Computed values

TPSS gives Y3ScC2Se2 in #156 a DOS near EF (about ±0.2 eV) of 0.058 states/eV per atom.
SevenNet-0 (machine-learned potential) predicts that ScCuAg2 in P4mm (remark: without LO-TO splitting) has an ω_max(Γ) of 220 cm-1.
r²SCAN gives BaPtAu4 in #65 a DOS near EF (about ±0.2 eV) of 0.281 states/eV per atom.
sX-LDA gives TaAu2 in #191 a calculated energy gap of 0.0 eV.
r²SCAN predicts that HfSnO4 in #15 (biaxially strained by +0.75% in the (100) plane) has an E(ε) − E(0) of 1.662 meV/atom and an avg. in-plane stress (+ = tension) of 3.092 GPa.
HSE06+BSE gives Rb2YScSeS3 in #6 a binding energy Eb of the lowest-energy direct exciton of 0.400 eV and an energy of the lowest optically active exciton of 2.432 eV.
r²SCAN gives Ba2ZrSnO6 in #225 a heat of formation of -3.1 eV atom⁻¹.
PET-OMAD-S (machine-learned potential) gives ZnInGaZrN4 in Pm (remark: without LO-TO splitting) an ω_max(Γ) of 696 cm-1.
r²SCAN predicts that BaMgAg2In2 in P-3m1 has a heat of formation of -0.3 eV atom⁻¹.
rigid-ion Morse (force field) gives Zn4SnGeO8 in #12 a volume per atom of 11 Å³/atom.
GGA-PBEsol predicts that Pb2Sn2Te2SSe in #8 has an ω_max(Γ) of the simulation cell of 164.2 cm-1 and an energy relative to the composition-weighted average of Pb2Sn2S3Se and Pb2Sn2Te3Se in their Cm forms of 16.46 meV/atom.
GGA-PBEsol gives KLiCdS2 in #13 a heat of formation of -0.9 eV atom⁻¹.
r²SCAN predicts that ZrRhPdAu in #47 ([010] axis strained by +1.6%, remaining dimensions unchanged) has a lowest optical phonon frequency at Γ (imaginary shown as negative) of 108.9 cm-1.
HISS predicts that Sc3SiTe2 in C2/m has a DOS near EF (about ±0.4 eV) of 0.313 states/eV per atom.
r2SCAN+rVV10 gives WNi2Cu in P4/mmm a DOS near EF (about ±0.2 eV) of 0.547 states/eV per atom, a mean Fermi speed of 4.265 10⁵ m/s, an isotropically averaged Drude plasma energy of 5.591 eV, an ab-plane unscreened plasma frequency of 5.801 eV, a Drude plasma frequency for light polarized along c of 5.146 eV and a ρ × λ (directional average) of 8.971 10⁻¹⁶ Ω m².
Experimentally, SrCl2 (Fm-3m) has a band gap of 7.5 eV (Cl K and L2). GLLB-SC gives cubic SrCl2 a calculated energy gap of 9.3 eV.
HISS predicts that BaGa2Se2Te2 in #66 has a calculated direct gap Eg,dir of 2.248 eV, a reciprocal of the direction-averaged inverse hole effective mass of 0.619 m₀, a Voigt–Reuss–Hill shear modulus of 15.50 GPa, a VRH Young's modulus of 38.98 GPa, a Voigt-Reuss-Hill Poisson ratio ν_VRH of 0.257 and a vL (polycrystal) of 3.077 km/s.
PET-MAD-S 1.6 (machine-learned potential) gives InGa2AlAs4 in #38 an ω_max(Γ) of the simulation cell of 347.7 cm-1.
optB88-vdW predicts that Co2Fe3 in C2/m (+2.4% biaxial strain in the (001) plane) has a net magnetization of 2.3 μ_B/atom.
BEEF-vdW gives ScAgCuMg in #216 a DOS near EF (about ±0.2 eV) of 0.770 states/eV per atom and a mean Fermi speed of 4.620 10⁵ m/s.
PET-MAD-S 1.6 (machine-learned potential) predicts that Ag2RaSiS4 in I-42m has an elastic stiffness c44 of 11.57 GPa, a Voigt-Reuss-Hill Poisson ratio ν_VRH of 0.374, a vL (polycrystal) of 3.605 km/s, a S-wave velocity of the polycrystalline material of 1.619 km/s and a Debye temperature ΘD from the average sound velocity of 187.9 K.
r²SCAN gives IrPdSi2 in #31 a volume per atom of 14 Å³/atom.
r²SCAN predicts that Pb6CdS7 in #139 (remark: without LO-TO splitting) has an ω_max(Γ) of 293 cm-1.
GGA-PBEsol predicts that Ge5C3 in #160 has a lowest optical phonon frequency at Γ (imaginary shown as negative) of 43.37 cm-1.